DFT results

Within GGA-PBEsol, a (112̄0) slab of ordered Mg₀.₂₅Zn₀.₇₅Te in P3m1 (4.3 Å film) is found to have a calculated band gap of 2.79 eV. As measured, bulk Mg0.25Zn0.75Te (alloy, F-43m) has a band gap of 2.4 eV (UV-vis-NIR transmittance).
A (001) slab of CaPdIn₂ in Cmcm (7.7 Å film) was studied in r²SCAN, where its surface energy equals 1.09 J/m2.
Within SevenNet-l3i5 (machine-learned potential), the F_{S} defect in Cu₃AsS₄ in P4̄3m (1 in 16) is found to have a substitution energy of -2.11 eV.
A (101̄0) slab of TiRhP in P6̄2m (10.8 Å film) was studied in HSEsol (remark: doubtful: it includes the strain energy of another functional's geometry), where its surface energy equals 2.71 J/m2.
A neutral O interstitial in CoPt2Ni2 in R3m (35-atom cell) was studied in HSE (remark: doubtful: the cells may be in different spin or electronic states, so their differences needn't come from the stated change), where its net spin moment of the cell equals 32.65 μB and its largest spin moment on one atom equals 2.276 μB.
Within GGA-PBEsol, the Ta_{Sc} defect in Sc₂ZrCo₃ in P4/mmm (1 in 8) (remark: doubtful) is found to have a net spin moment of the cell of 4.769 μB.
Within r²SCAN, a (101) slab of Ru₂PtAl₃ in P4/mmm (8.6 Å film) is found to have a mean distance to the nearest neighbour of 2.497 Å, a distance between the film's outermost nuclei of 7.314 Å and a shortest distance between two atoms of 2.444 Å.
Nb₃VCr₂Co₂ in I4mm was studied in GGA-PBEsol, where its longitudinal speed of sound in a polycrystal equals 5.959 km/s, its transverse speed of sound in a polycrystal equals 2.572 km/s and its elastic Debye temperature equals 363.5 K.
A freestanding sheet of VPt₃S₂Se₆ was studied in HSE, where its electron affinity equals 4.87 eV.
BaAu₃TlIn₂ in Pm was studied in r2SCAN+D3(BJ)-ATM, where its density of states within about 0.4 eV of the Fermi level equals 0.368 states/eV per atom and its energy of mixing from BaAu3In3 and BaAu3Tl3 in the Pmmn structure equals 2.209 meV/atom.
Within DFT-LDA, the v_{Al}⁰ defect (4-fold site) in LaIr₂CoAl₄ in R3̄m (32-atom cell, from the pure elements) (remark: doubtful: it includes the strain energy of another functional's geometry) is found to have a defect formation energy of 2.95 eV.
Within HSE, a (100) slab of PtAu₃ in I4/mmm (4.1 Å film) is found to have a calculated band gap of 0.00 eV.
Within r²SCAN, a (100) slab of BaInGa₂Ge in C2 (9.7 Å film) (remark: doubtful: it includes the strain energy of another functional's geometry) is found to have a surface energy of 0.49 J/m2.
Mg4PtSi2 in R-3m was studied in PET-MAD-S 1.6 (machine-learned potential), where its elastic constant C44 equals 31.42 GPa, its Poisson's ratio (Hill average) equals 0.256, its longitudinal speed of sound in a polycrystal equals 5.306 km/s, its transverse speed of sound in a polycrystal equals 3.038 km/s and its elastic Debye temperature equals 369.2 K.
Within GAM, the B_{Si} defect (6-fold site) in benitoite-type BaSi₄O₉ (1 in 8) is found to have a net spin moment of the cell of 0.999 μB and a largest spin moment on one atom of 0.550 μB.
Within GGA-PBEsol, the In_{Si} defect in Cd₄SiSe₆ in Cc (1 in 4) (remark: doubtful) is found to have a net spin moment of the cell of 0.112 μB and a largest spin moment on one atom of 0.030 μB.
Within SevenNet-0+D3(BJ) (machine-learned potential), the F_{O} defect (site 4 of 4) in K₆CuSi₂O₈ in P1̄ (1 in 16) is found to have a substitution energy of -0.94 eV.
Within GGA-PBEsol, Al-site Bi in rhombohedral LaAlO3 (on 1 of 8 sublattice sites) is found to have a substitution energy of 8.67 eV.
Within LAK, a (100) slab of ordered Ga₀.₂Al₀.₈N in I4̄ (13.9 Å film) is found to have an ionization energy of 5.92 eV.
Within HSE, a (100) slab of Fe₇Co in I4/mmm (4.0 Å film) (remark: doubtful: the run may have ended in a false, metastable or unconverged electronic or spin state) is found to have a net moment of 2.88 μB/atom.
Within GGA-PBEsol, the Nb_{Mg}⁰ defect in MgNb₂S₄ in Pnnm (28-atom cell) (remark: doubtful: a missing or small moment may come from starting with too little spin, or none) is found to have a net spin moment of the cell of 1 μB and a largest spin moment on one atom of 0.538 μB.
Within GGA-PBEsol, a (100) slab of Ca₂Rh₂Sb in C2/c (4.8 Å film) is found to have a calculated band gap of 0.00 eV.
The Nb_{Y} defect in perovskite yttrium scandate (12.5% Nb) was studied in optB88-vdW, where its net spin moment of the cell equals 1.998 μB and its largest spin moment on one atom equals 1.493 μB.
Within r²SCAN, Cs₂PbGeSb₂ in Cm is found to have a calculated band gap of 0.40 eV.
Within HSE06+D3, ScBr2I in C2/m is found to have a calculated band gap of 3.68 eV.
CaAg₅F₈ in I4̄ was studied in GGA-PBEsol, where its density of states within about 0.4 eV of the Fermi level equals 0.474 states/eV per atom.
Within GGA-PBEsol, FeAs₄ in C2/m is found to have a volume of 17.8 Å³/atom.
Within DFT-LDA, HfIrSn in Pnma is found to have a calculated band gap of 0.00 eV.
ordered GaSe₀.₇₅S₀.₂₅ in C2/m was studied in rVV10, where its calculated band gap equals 0.54 eV.
Within HSE, a (100) slab of Pd₈AuIn₂ in C2/m (13.4 Å film) is found to have a density of states within about 0.2 eV of the Fermi level of 0.244 states/eV per atom.
A (010) slab of W₂CoNi in C2/m (5.5 Å film) was studied in HSE, where its calculated band gap equals 0.00 eV.
Within r²SCAN, AgZn₂ in P6₃/mmc is found to have a volume of 15.0 Å³/atom.